| Formula | Space group | measured | Theory | Formation energy from the elements [eV/atom] |
|---|---|---|---|---|
| TmAu3 | Pmmn | - | HSE06 | -0.73 |
| cesium triborate | P212121 | - | PBEsol | -2.48 |
| potassium ferrite | Pbca | formation enthalpy = -691 kJ/mol (298 K, thermochemical tables) | vdW-DF-cx | -1.60 |
| L12 ScPt3 | Pm-3m | formation enthalpy = -380 kJ/mol | LDA | -1.10 |
| HfB2O5 | P21/c | - | RPBE | -2.59 |
| olivine-type ZnTm2S4 | - | - | optB88-vdW | -1.84 |
| Heusler TiCo2Si | - | formation enthalpy = -245.6 kJ/mol (powder, 298 K, high-temperature direct synthesis calorimetry) | optB88-vdW | -0.63 |
| ZnLa2BaO5 | I4/mcm | - | HSEsol | -2.98 |